Simulation summary

Within rVV10, a 2D sheet of SnZrS4 (P2/m) (number of layers: 3) is found to have a conduction band minimum below the vacuum level of 6.6 eV.
Within PBE+D3(BJ), a 2D sheet of ordered WS0.5Se1.5 (Pmn2_1) (number of layers: 2) (remark: doubtful) is found to have a conduction band minimum below the vacuum level of 4.0 eV.
A sheet of Ga4TeSeS2 was studied in GGA-PBEsol (remark: doubtful), where its conduction band minimum below the vacuum level equals 4.2 eV.
cubic boron monophosphide(110) surface (film thickness 20.9 Å) was studied in GGA-PBEsol, where its conduction band minimum below the vacuum level equals 5.2 eV.
Within GGA-PBEsol, ordered ZnSe0.2Te0.8(100) surface (Imm2) (film thickness 4.2 Å) is found to have a conduction band minimum below the vacuum level of 3.0 eV.
AlGaO3(11-20) surface (R-3) (film thickness 4.9 Å) was studied in HSE06@PBE, where its conduction band minimum below the vacuum level equals 4.5 eV.
aluminium nitride(110) surface (Fm-3m) (film thickness 10.0 Å) was studied in HSE, where its conduction band minimum below the vacuum level equals 3.1 eV. In experiments on AlN (wurtzite, P63mc), the electron affinity is 1.9 eV (298 K).
AlInScN3(11-20) surface (P3m1) (film thickness 6.2 Å) was studied in GGA-PBEsol, where its conduction band minimum below the vacuum level equals 4.1 eV.
Within HSE06@PBE, TaNaN2(11-20) surface (R-3m) (film thickness 9.3 Å) is found to have a conduction band minimum below the vacuum level of 1.9 eV.
ordered GaP0.2As0.8(11-20) surface (R3m) (film thickness 8.1 Å) was studied in r²SCAN, where its conduction band minimum below the vacuum level equals 3.9 eV.
A 2D sheet of Sn2Ge2TeSe3 was studied in r²SCAN+rVV10 (remark: doubtful), where its conduction band minimum below the vacuum level equals 3.8 eV.
Within AM05, zinc(II) selenide(110) surface (film thickness 12.2 Å) is found to have a conduction band minimum below the vacuum level of 3.9 eV. Experiment gives it an electron affinity of 4.12 eV ((110) face, photoemission ionisation energy minus band gap).
TiSiC2(11-20) surface (P3m1) (film thickness 9.7 Å) was studied in MS2, where its conduction band minimum below the vacuum level equals 3.2 eV.
Within rev-vdW-DF2, a 2D sheet of BiSnSbTe4 (R3m) (number of layers: 2) (remark: doubtful) is found to have a conduction band minimum below the vacuum level of 4.5 eV.
The (11-20) surface of LaAgO2 (R-3m) (3.8 Å film) was studied in PBE+D3, where its conduction band minimum below the vacuum level equals 1.8 eV.
Within HSE03, the (11-20) surface of w-BN (P63mc) (7.6 Å film) is found to have a conduction band minimum below the vacuum level of 2.2 eV. Experiment gives BN (cubic, F-43m) an electron affinity of -0.3 eV.
ordered PbS0.8Se0.2(11-20) surface (R-3m) (film thickness 8.4 Å) was studied in GGA-PBE, where its conduction band minimum below the vacuum level equals 3.3 eV.
NaCl-type barium monoxide(001) surface (film thickness 11.0 Å) was studied in r²SCAN, where its conduction band minimum below the vacuum level equals 0.7 eV. In experiments on BaO (Fm-3m), the electron affinity is 0.57 eV.
Within revPBE+D3, the (11-20) surface of CdZnSeTe (R3m) (15.3 Å film) is found to have a conduction band minimum below the vacuum level of 3.9 eV.
Within GGA-PBE, the (110) surface of GaAlP2 (I-42d) (5.8 Å film) is found to have a conduction band minimum below the vacuum level of 5.1 eV.
ordered Mg0.5Zn0.5O(010) surface (C2/m) (film thickness 7.5 Å) was studied in RPBE, where its conduction band minimum below the vacuum level equals 3.1 eV.
elemental silicon(111) surface (15.7-Å-thick slab passivated with hydrogen) was studied in HSE06@PBE, where its conduction band minimum below the vacuum level equals 3.6 eV.
Within GGA-PBEsol, Si4C3Ge(010) surface (Cm) (film thickness 6.4 Å) is found to have a conduction band minimum below the vacuum level of 4.3 eV.
Within rev-vdW-DF2, a 2D sheet of H2NiO2 (P-3m1) (number of layers: 2) is found to have a conduction band minimum below the vacuum level of 1.8 eV.